As measured, CuScO2 (R-3m) has an optical gap of 3.88 eV (3-layer polytype, powder, UV-vis absorption spectra). HSEsol predicts that delafossite CuScO2 (#166) has a computed band gap of 3.56 eV.

Experimentally, SiC (P63mc) has a band gap of 2.86 eV (8H, indirect, exciton gap). GW (G0W0@r2SCAN) gives 8H-SiC (#186) a computed band gap of 3.02 eV.

HSE06+D3 gives Ta3TeI6Br (#156) a computed band gap of 1.11 eV.

hybrid DFT (HSE06) gives half-Heusler ZrCoBi a computed band gap of 1.31 eV.

hybrid DFT (HSE06) predicts that Ba2SiS4 (#62) has a computed band gap of 4.12 eV.

In the lab, CuAlGeSe4 (tetragonal) shows a band gap of 2.25 eV. B3LYP predicts that CuAlGeSe4 (#82) has a computed band gap of 2.26 eV.

G0W0 with spin-orbit coupling gives Hg3BeTe4 (#215) a computed band gap of 0.71 eV.

hybrid DFT (HSE06) predicts that Gd2GeB2O8 (#60) has a computed band gap of 6.67 eV.

hybrid DFT (HSE06) predicts that Al2CS (#122) has a computed band gap of 2.52 eV.

hybrid DFT (HSE06) gives Li2BaSiTe4 (#121) a computed band gap of 1.41 eV.

hybrid DFT (HSE06) gives Sr2CdO3 (#63) a computed band gap of 3.00 eV.

hybrid DFT (HSE06) gives Ga32Al15O69(BO3) (#143) a computed band gap of 5.16 eV.

hybrid DFT (HSE06) gives Cu2InBSe4 (#82) a computed band gap of 1.76 eV.

hybrid DFT (HSE06) gives TaSb7F40 (#2) a computed band gap of 5.94 eV.

hybrid DFT (HSE06) predicts that CdBe2Se3 (#36) has a computed band gap of 3.40 eV.

hybrid DFT (HSE06) predicts that YSc3O6 (#206) has a computed band gap of 5.42 eV.

hybrid DFT (HSE06) gives LuGaN2 (#33) a computed band gap of 3.62 eV.

DD-r2SCANH with spin-orbit coupling predicts that TlAs3O8 (P-3) has a computed band gap of 4.88 eV.

DFT (r2SCAN) predicts that HfIr (P21/m) has a computed band gap of 0.00 eV.

DFT (r2SCAN) gives Ti6O7 (#148) a computed band gap of 0.00 eV.

r2SCAN+U+rVV10 predicts that Magnéli phase W10O29 has a computed band gap of 0.00 eV.

hybrid DFT (HSE06) gives FeAs2O6 (#162) a computed band gap of 2.70 eV.

DFT (r2SCAN) gives Ba6Ca7 (#12) a computed band gap of 0.00 eV.

hybrid DFT (HSE06) gives Ga4SnSb2Se (#121) a computed band gap of 0.67 eV.

r2SCAN+U+rVV10 gives MnRh2O4 (Fd-3m) a computed band gap of 1.28 eV.

r2SCANh predicts that La24In7SbO48 (P1) (no spin) has a computed band gap of 2.80 eV.

DD-r2SCANH gives CsPrHgSe3 (#63) (remark: 4f levels left out) a computed band gap of 2.72 eV.

r2SCAN+rVV10 gives Ga3SiCN3 (P3m1) a computed band gap of 2.69 eV.

hybrid DFT (HSE06) predicts that Ba2MgUO6 (Fm-3m) has a computed band gap of 3.94 eV.

hybrid DFT (HSE06) predicts that Sr2B2O5 (#14) has a computed band gap of 6.09 eV.

HSE06+D3 predicts that Mg2Ga2Se5 (#164) has a computed band gap of 1.53 eV.

hybrid DFT (HSE06) predicts that ZnZrB4C16N16 (P-3m1) has a computed band gap of 0.00 eV.